| formula | symmetry | system | functional | remark | result | measured |
|---|---|---|---|---|---|---|
| Ge2STe | Cm | - | DFT (PBEsol) | - | E_form -0.18 eV atom⁻¹ | - |
| Pd2SiGe | P21/c | 2 + 2 superlattice | rSCAN | - | DOS within ~0.4 eV of EF 0.297 states/eV per atom | - |
| GaAlSbAs | Pc, monoclinic | periodic 2/2 multilayer | PET-OMAD-S (machine-learned potential) | - | volume per atom 25.7 Å3/atom | - |
| KLiTe | P4/nmm, tetragonal | - | DFT (PBEsol) | - | volume per atom 29.1 Å3/atom | volume = 30.12 Å³/atom (diffraction) |
| PbBr₂ (plumbous bromide) | - | nanosheet, bilayer, 0° twist, Br over deeper-lying Br | DFT (PBEsol) | - | conduction band minimum below the vacuum level 4.36 eV | - |
| InScSTe₂ | - | nanosheet, two monolayers in the same orientation, sulfur above tellurium | PBE+D3(BJ) | doubtful | work function φ 4.60 eV | - |
| Ta4NbVN6 | P-6 | 2 + 2 superlattice | r2SCAN meta-GGA | doubtful: it includes the strain energy of another functional's geometry | E_form -1.28 eV atom⁻¹ | - |
| WS₂ (tungsten(IV) sulfide) | - | nanosheet, bilayer, one layer rotated by 180°, S directly above W | PBE+D3(BJ) | - | conduction band minimum below the vacuum level 3.88 eV | - |
| MgAu3 | P63/mmc | - | DFT (PBE) | - | volume per atom 17.7 Å3/atom | MgAu3 (Cmcm): volume = 16.92 Å³/atom (diffraction) |
| WSSe | - | sheet | HSE06@PBE | doubtful | ionization potential (IP) 5.27 eV | - |
| HfZr₃C₂N₂ | Cmmm, orthorhombic | periodic 1/1 multilayer | MACE-MPA-0 (machine-learned potential) | - | Hill shear modulus 186.6 GPa; Hill-averaged Young's modulus 454.8 GPa; largest normal-mode wavenumber at the simulation cell's Brillouin-zone center 626.6 cm^-1; Poisson's ratio (Voigt–Reuss–Hill average) 0.218; aggregate compressional wave velocity VP 7.843 km s⁻¹; transverse sound velocity vt of the polycrystalline aggregate 4.707 km s⁻¹ | - |
| MgCuO₂ | P6̄m2, hexagonal | - | SevenNet-0 (machine-learned potential) | - | volume per atom 11.3 Å3/atom | - |